formula; space group; system; functional; theoretical bandgap energy [eV]; measured
BaCuS3Y; Cmcm, no. 63; +1.12% shear strain between [001] and [010]; r²SCAN+D3(BJ); 1.39; -
O6Ta3W; R3, no. 146; -; MGGAC; 0.00; -
B3CFe8; P422, no. 89; -; WC; 0.00; -
TiWC; I41md; -; HSE06 hybrid DFT; 0.00; -
AlN; F-43m, no. 216; +1.5% uniaxial strain along [111]; GLLB-SC; 5.91; unstrained AlN (zinc blende, F-43m): band gap = 5.34 eV (indirect)
Sr4Ti3O10; I4/mmm; +0.5% biaxial strain in the (001) plane; HSE06 hybrid DFT; 3.30; Sr4Ti3O10 (I4/mmm): band gap = 3.39 eV (film, 49.3 nm, in the basal plane, ellipsometry and reflectivity)
LaH2Br; R-3m; at 4.5 GPa; rVV10; 2.39; -
Br4InK3; I4/mmm, no. 139; +3.6% biaxial strain in the (001) plane; evGW@r²SCAN; 5.11; -
FScSe; C2/m, no. 12; -; HSE06+D3(BJ); 2.57; -
AsBa2HgSb; P2_1/m, no. 11; -; TASK; 0.87; -
F4La2SrTe2; I4/mmm, no. 139; -; PBEsol+D3(BJ); 0.45; -
FGaS; R3m, no. 160; at 6 GPa; HSE12+SOC; 5.20; -
CdO16W4Zn3; P2, no. 3; -; HSE06 hybrid DFT; 4.41; -
Zn2SeTe; P4/mmm; -; DFT-LDA; 0.00; ZnSe0.5Te0.5 (alloy, F-43m): band gap = 2.3 eV
ferroelectric LiO3Ta; -; -; DFT (PBEsol); 3.80; band gap = 4.7 eV
Ga5InN6; P3m1, no. 156; -; HSE06 hybrid DFT; 1.99; -